Simulation summary

Ca2RhZn6 (R-3m), (11-20) surface / r²SCAN / E_vac − E_F: 3.62 eV
Zr2HfO(210) slab (Pnna) / r²SCAN (remark: on (210), next to Hf and Zr, at a higher saddle than the lowest, with the bond at 1.78 Å) / E_TS(N2 dissociation, r²SCAN): -3.441 eV
ullmannite-type IrBiSe, temperature: 300 / Boltzmann equation in r²SCAN / isotropic average of the lattice thermal conductivity tensor at 300 K (Boltzmann transport, r2SCAN meta-GGA): 11.82 W m-1 K-1 / lowest principal lattice thermal conductivity at 300 K from the phonon Boltzmann equation with r2SCAN force constants: 11.82 W m-1 K-1 / ratio of maximum to minimum directional lattice thermal conductivity at 300 K from the Boltzmann transport equation with the r2SCAN functional: 1.00 / mean relative phonon linewidth at 300 K (BTE, r2SCAN): 0.30 % / off-diagonal share of the lattice thermal conductivity at 300 K from r2SCAN Boltzmann transport: 1.00 %
CdInAsS (R3m) / r²SCAN+rVV10 / modulus of elasticity in shear: 23 GPa / E: 61 GPa
arsenopyrite-type RuSbTe (P21/c) / r²SCAN / net magnetization: 0.00 μB per atom
Ta4Ca3O12F2 (R-3m) / r²SCAN / compression modulus: 144 GPa
NbSeBr3 (P2/c) / HSE06 / calculated bandgap: 1.69 eV
SnZn3Cs2P4 (Cm) / HSE06 / calculated smallest valence-to-conduction band separation at the same k-point: 0.82 eV
Cu2HgIn2S5 (Cm), Ir on Hg's site / the study of a defect (r²SCAN, against HSE06's band edges) / defect formation energy E_f (E_F at midgap, most favorable chemical potentials): 2.21 eV
ZnAl2Se4 (I-4) / r²SCAN / mean atomic volume: 24.2 Å³/atom [experimental value: volume = 23.58 Å³/atom (diffraction)]
NiCa2O3Br (P4/nmm) / r²SCAN+U+rVV10 / calculated bandgap: 0.00 eV
MnMg15Si8O32 (R-3m) / r²SCAN0 / mean atomic volume: 9.3 Å³/atom
SnPt2Sr2 (C2/c) / r²SCAN / ΔH_f: -0.96 eV per atom
La5PbTe4(001) slab (I4/m) / r²SCAN+rVV10 / E_vac − E_F: 2.92 eV
ZrY2N3 (P-3m1) / PBEsol / net magnetization: 0.00 μB per atom
A15 Mo3Al (Pm-3n) / r²SCAN / compression modulus: 236 GPa
Ga4Au4Sr3(112) slab (Immm) / r²SCAN / surface energy γ: 0.79 J m-2
Sr17Cu18AuP18 (C2) / HSE06 / mean atomic volume: 20.9 Å³/atom
Al4SbAs3 (P-43m) / HSE06 / calculated smallest valence-to-conduction band separation at the same k-point: 1.36 eV / calculated E_gap with SO coupling: 1.21 eV
PdBiS(110) slab (P213) / r²SCAN / surface energy γ: 0.72 J m-2
double perovskite TaScBa2O6 (Fm-3m) / r²SCAN+rVV10 / modulus of elasticity in shear: 106 GPa / E: 263 GPa
K2SiP2 (Ibam) / HSE06 / ΔH_f: -0.55 eV per atom
Mg4Ga8Sn4AsN15 (Cm) / r²SCANh / calculated bandgap: 1.22 eV
V2TaC (Cmcm), compare: mixture / LDA against the same mixture relaxed again / LDA energy relative to the mixture of competing phases: 26 meV/atom
Fe5Si (P-3m1), (0001) surface / r²SCAN / surface energy γ: 2.47 J m-2
KGe2N3 (Cmc21) / HSE06+D3 / calculated smallest valence-to-conduction band separation at the same k-point: 3.59 eV / calculated E_gap with SO coupling: 3.59 eV / ρ_calc: 4.93 g cm⁻³ / energy relative to competing phases: -113 meV/atom
MoRu3P2 (Pmc21) / r²SCAN / ρ_calc: 9.61 g cm⁻³ / energy relative to competing phases: -33 meV/atom / energy of cohesion: 5.76 eV per atom / density of states at the Fermi energy: 0.34 per eV per atom
GaCu2Sr (R-3m) / r²SCAN+rVV10 / Wulff shape elongation: 1 / flatness of the Wulff construction: 1.204 / relative area of the most exposed facet family in the Wulff construction: 32 % / Wulff-averaged surface energy: 1.12 J m-2 / formation energy at a particle size of 5 nm: -0.084 eV per atom / Wulff shape sphericity Ψ: 0.95
AlInP2 (P-4m2), nitrogen interstitial (N_i) / r²SCAN, against HSE06's band edges / donor ionization energy ΔE_D from the conduction band edge: 2.09 eV / acceptor energy level E_A measured from the top of the valence band: 1.15 eV / deepest defect energy level (above the VBM or below the CBM, whichever is closer): 1.12 eV
GaZrPd2(111) slab (Fm-3m) / r²SCAN / E_vac − E_F: 4.74 eV
SrCaC2O6 (Pmc21) / r²SCAN+rVV10 / mean atomic volume: 11.8 Å³/atom [experimental value: volume = 12.24 Å³/atom (diffraction)]
AgCrSe2 (R3m) / r²SCAN / max. atomic moment: 2.93 μB / spontaneous magnetization: 0.00 T / energetic preference for ferromagnetism over the lowest-lying alternative ordering: -2 meV per magnetic atom [experimental value: ordered moment = 2.58 μB (layered R3m, ordered Ag, for Cr, 1.5 K, neutron powder diffraction), saturation moment per atom = 0.7 μB (hexagonal delafossite-type, polar R3m, single crystal, in a saturating field, pulsed-field magnetization)]